DFT results

Crystal; Space group; System; measured; Functional; Result
Ba₃Mn₂O₈; R-3m, no. 166; uniaxially strained by +1% along [0001]; -; SevenNet-l3i5 (machine-learned potential); "strain energy E_s 0.428 meV/atom; stress along the uniaxial loading direction (positive for tension) 0.867 GPa"
MnVAsSb; P3m1, no. 156; under 6 GPa pressure; -; PBEsol; ΔV/V -5.447 %
In₂Ga₂SSe₃; R3m, no. 160; -; -; PBE+D3(BJ); E_f -0.51 eV/atom
La₂Sb; I4/mmm, no. 139; -; volume = 32.32 Å³/atom (diffraction); PBEsol; cell volume per atom 31.4 Å³/atom
TiSiO₄; I4₁md, no. 109; -; -; vdW-DF2; CBM effective mass 2.01 mₑ
Mn₃WSb₄; P2/m, no. 10; -; -; PBEsol; average distance from the Mn site to its 8 nearest neighbors 2.689 Å
TaNb₂AsP₂; Cm, no. 8; uniaxially strained by -1% along [100]; -; PBE; cell volume per atom 16.4 Å³/atom
Ca₂FeNbO₆; P2₁/m, no. 11; -; -; PBE+U; maximum local spin moment 4.270 μ_B
GeMoCSn; R3m, no. 160; -; -; rev-vdW-DF2; E_f 0.55 eV/atom
Ge₃Si₅; Cm, no. 8; uniaxially strained by +2% along [100]; -; PBE; harmonic mean of the directional hole effective masses 0.166 mₑ
Li₂NiInF₇; Imma, no. 74; -; -; PBE+U; maximum local spin moment 1.830 μ_B
KBiHf₂O₆; Pmm2, no. 25; -; -; RPBE; CBM effective mass 1.30 mₑ